Calculated properties

Task: estimate the PBEsol result for wurtzite ZnSe [P63mc].
Answer: cell volume per atom 22.4 Å^3/atom
Experimentally, ZnSe (P63mc) has a volume of 22.39 Å³/atom (diffraction).

Task: estimate the MACE-MPA-0 (machine-learned potential) result for H<sub>2</sub>HgO<sub>4</sub>Si [Pmc2<sub>1</sub>].
Answer: ΔH<sub>f</sub> -1.43 eV per atom